ordered AlSe₀.₅S₀.₅, free-standing 2D crystal by revPBE => calculated band gap 2.07 eV
hexagonal boron nitride (BN) in P6₃/mmc, started as NiAs type by GW (G0W0 from PBE) => calculated band gap 1.94 eV [measured: BN (hexagonal, P63/mmc): band gap 6.0 eV]
rhombohedral Rh-Co compound RhCo in R3̄m by DFT (PBEsol) => calculated band gap 0.00 eV
monoclinic tin tungsten oxide (SnWO₅) in Cc, at 2 GPa by MS2 => calculated band gap 1.62 eV
monoclinic lithium indium vanadium oxide (Li₄InVO₆) in Cm, +0.5% biaxial strain in the (001) plane by GW (G0W0 from PBE) => calculated band gap 5.14 eV
hexagonal zirconium tungsten nitride (ZrWN₂) in P6̄m2 by revTPSS => calculated band gap 0.00 eV
rhombohedral ordered HgS₀.₇₅Se₀.₂₅ in R3̄m, at 1.5 GPa by WC => calculated band gap 0.00 eV
orthorhombic ordered AgI₀.₅Br₀.₅ in Imm2 by PBE+D3 => calculated band gap 0.56 eV
Pb3GeSe4 in Pm-3m by DFT (PBEsol) => calculated band gap 0.00 eV
rhombohedral WSSe in R3m, -0.75% biaxial strain in the (0001) plane by GW (G0W0 from PBE) => calculated band gap 1.24 eV [measured: WSSe (R3m): optical gap 1.84 eV (film, 1 layer, photoluminescence band centre)]
orthorhombic SnGeSi₂O₈ in Pmmm, +2.4% uniaxial strain along [010], other dimensions held by HSE06@PBE => calculated band gap 4.03 eV
ScInSb₂Se₆, free-standing 2D crystal by HSEsol => calculated band gap 1.12 eV